Simulation summary

Within TASK, half-Heusler HfPdSn (space group F-43m) is found to have a calculated bandgap energy of 0.56 eV. Within HSE06, tetragonal Nb₂MoRu₄Cu intermetallic (space group P4/mmm, No. 123) is found to have a calculated bandgap energy of 0.00 eV. cubic nickel telluride NiTe₂ (space group Pa3̄, No. 205) was studied in HSE12, where its calculated bandgap energy equals 0.00 eV. Experiment gives NiTe2 (P-3m1) a band gap of 0 eV (a metal, no gap). Within DD-RSH-CAM, rhombohedral ordered Rb₂Se₀.₅Te₀.₅ (space group R3̄m, No. 166) is found to have a calculated bandgap energy of 3.75 eV.